Simulation summary

crystal, symmetry, method, remark, ΔEf [eV atom⁻¹], observed
Ge2Ru2Th, "I4/mmm, no. 139", MS2, -, -0.7, -
AsIn6P5, "C222, no. 21", DFT-r2SCAN, -, -0.4, -
AsNPbV, "P3m1, no. 156", DFT (LDA), -, -0.3, -
C4Ge4Hf3Si5, "Pm, no. 6", PET-OMAD-S (machine-learned potential), -, 0.0, -
Au6PdPt, "P4/mmm, no. 123", DFT-PBE, -, 0.0, -
CaO6PbTi2, "P4/mmm, no. 123", DFT-PBEsol, -, -2.8, -
AgCu5Sn2, "Pmm2, no. 25", DFT-r2SCAN, doubtful: it includes the strain energy of another functional's geometry, 0.1, -
CMoNTi, "P4/mmm, no. 123", LAK, doubtful: it includes the strain energy of another functional's geometry, -0.6, -
ordered Ba0.5Sr0.5TiO3, "R3m, no. 160", DFT-r2SCAN, -, -3.4, -
ordered PbZr0.5Ti0.5O3, "P4/mmm, no. 123", DFT-PBE, doubtful: it includes the strain energy of another functional's geometry, -2.4, -
ordered Sn0.5Ge0.5SSe, "P3m1, no. 156", optB88-vdW, -, -0.3, -
Cu3Fe3Sb2, "P-4m2, no. 115", BLYP, doubtful: it includes the strain energy of another functional's geometry, 0.4, -
rock-salt TiC, Fm-3m, DFT (LDA), -, -0.9, "formation enthalpy -184.1 kJ/mol (298.15 K, oxygen bomb calorimetry)"
BaHf2O6Pb, "P4/mmm, no. 123", DFT-PBE, doubtful: it includes the strain energy of another functional's geometry, -2.9, -
In5Li6Sn, "P3m1, no. 156", SevenNet-0 (machine-learned potential), -, -0.3, -
ordered HgS0.5Se0.5, "Amm2, no. 38", r2SCAN+SOC, doubtful: it includes the strain energy of another functional's geometry, 0.0, -
Ga2PtZr6, "P-62m, no. 189", r2SCAN+rVV10, doubtful: it includes the strain energy of another functional's geometry, -0.6, -
AsIn3NP, "Imm2, no. 44", DFT-PBEsol, -, 0.0, -
TaP, P-6m2, rSCAN, -, -1.1, -
Co6Ni5Rh, "P3m1, no. 156", DFT-PBE, -, 0.0, -
D023 zirconium trialuminide, "I4/mmm, no. 139", DFT-r2SCAN, -, -0.5, "formation enthalpy -206.4 kJ/mol (D023 tetragonal (tI16), 298 K, solution calorimetry in liquid Al)"
Be3CoO4, "I-42m, no. 121", DFT-r2SCAN, -, -2.4, -
S2SeSn3, "Immm, no. 71", DFT-PBEsol, -, -0.4, -
InGaO3, P63/mmc, SevenNet-0 (machine-learned potential), -, -1.8, -
Co4C2AsCl, P-6m2, revTPSS, doubtful: it includes the strain energy of another functional's geometry, 0.1, -
Hf4Zr3N7, R-3m, DFT-PBEsol, -, -2.0, -
ordered In0.75Ga0.25P0.75Sb0.25, "Pm, no. 6", DFT (LDA), -, -0.2, -
W7Ta, C2/m, DFT-PBEsol, -, -0.1, -
NiCuSi2, Pmn21, DFT-PBEsol, -, -0.2, -
AuCuSn2, "P-6m2, no. 187", DFT-PBE, -, -0.1, -
In3AlN4, P3m1, DFT-PBEsol, -, -0.3, -
gallium orthoniobate, "P21/c, no. 14", SevenNet-l3i5 (machine-learned potential), -, -2.0, -